crystal; symmetry; measured; functional; remark; E_f [eV/atom]
K₃W₄O₁₂; No. 229; -; DFT-r2SCAN; -; -2.34
Sr₂HfZrO₆; No. 225; -; DFT-PBEsol; -; -3.38
K₂MoCl₃Br₃; No. 160; -; PET-OMat-S (machine-learned potential); -; -1.41
InGaAlSb₃; No. 8; -; DFT-PBE; -; -0.14
Pb₆HgZnTe₈; No. 10; -; SevenNet-l3i5 (machine-learned potential); -; -0.33
In₂B₄Sb₃P₃; No. 38; -; PBE+D3(BJ); -; 0.31
W₂S₃Te; No. 31; -; PET-MAD-S 1.6 (machine-learned potential); doubtful: it includes the strain energy of another functional's geometry; -0.71
Nb₂O₅ (niobium(V) oxide); No. 139; Nb2O5 (phase not stated): formation enthalpy -462.96 kcal/mol (298 K); r2SCAN+rVV10; -; -2.71
HfTiW₂O₁₀; No. 25; -; DFT (LDA); doubtful: it includes the strain energy of another functional's geometry; -2.86
SnSi₃C₂Ge₂; No. 35; -; PBE+D3(BJ); doubtful: it includes the strain energy of another functional's geometry; 0.33
Al2Se2Te; R3m; -; PET-OMAD-S (machine-learned potential); doubtful: it includes the strain energy of another functional's geometry; -0.60
ThO2; Pnma; ThO2 (cubic, Fm-3m): formation enthalpy -4.234 eV/atom (thermochemical tables); DFT-PBEsol; -; -3.83